First-principles data

BeCu2 (I4/mmm) by hybrid DFT (HSE06) => volume 10.5 Å³ per atom
TaVGa2 (Pm, #6) by DFT (r2SCAN) => volume 15.3 Å³ per atom
Ru8Ga (I4/mmm) by DFT (r2SCAN) => volume 13.7 Å³ per atom
Sc2TlO4F (C2/m, #12) by DFT (r2SCAN) => volume 11.4 Å³ per atom
AgCuIn (I4mm, #107), -3% biaxial strain in the (100) plane by WC => volume 16.6 Å³ per atom
Ta2HfSi3C6 (P3m1, #156) by DFT (PBEsol) => volume 12.4 Å³ per atom
cubic BaFeO3 (Pm-3m), +2.4% biaxial strain in the (111) plane by r²SCAN-L => volume 12.6 Å³ per atom; vs expt.: unstrained BaFeO3 (R3m): volume = 13.08 Å³/atom (293 K, diffraction)
zircon-type scandium vanadate by DFT (r2SCAN) => volume 11.7 Å³ per atom; vs expt.: volume = 11.72 Å³/atom (diffraction)
ZrSeS4 (P2/m) by r²SCAN+D3(BJ) => volume 22.1 Å³ per atom
magnesium peroxide (Cmcm, #63) by r²SCAN0 => volume 10.0 Å³ per atom
CaMnRhP2 (I-4m2, #119), +0.5% uniaxial strain along [100] by DFT (LDA) => volume 14.7 Å³ per atom
ErVO4 (I41/a) by MS1 => volume 11.8 Å³ per atom; vs expt.: ErVO4 (I41/amd): volume = 13.17 Å³/atom (diffraction)